anisotropic Eliashberg theory in PBEsol run on 1T-titanium(IV) selenide finished: critical temperature within the anisotropic Migdal–Eliashberg formalism = 2.0 K
anisotropic Eliashberg theory in PBEsol run on CsSrHg4 (#191) finished: critical temperature within the anisotropic Migdal–Eliashberg formalism = 0.9 K
anisotropic Eliashberg theory in PBEsol run on KAgCd (#74) finished: critical temperature within the anisotropic Migdal–Eliashberg formalism = 0.0 K
anisotropic Eliashberg theory in PBEsol run on Pt7InGe2 (I4/mmm) finished: critical temperature within the anisotropic Migdal–Eliashberg formalism = 0.0 K
anisotropic Eliashberg theory in PBEsol run on Ge2Se3 (#164) finished: critical temperature within the anisotropic Migdal–Eliashberg formalism = 3.6 K
anisotropic Eliashberg theory in PBEsol run on rock-salt scandium monoselenide (#225) finished: critical temperature within the anisotropic Migdal–Eliashberg formalism = 7.9 K
anisotropic Eliashberg theory in PBEsol run on Nb6GaC4 (Cmcm) finished: critical temperature within the anisotropic Migdal–Eliashberg formalism = 1.6 K
anisotropic Eliashberg theory in PBEsol run on niobium digermanide (#180) finished: critical temperature within the anisotropic Migdal–Eliashberg formalism = 3.6 K [observed: superconducting temperature = 2 K (roughly, by heat capacity, on a single crystal)]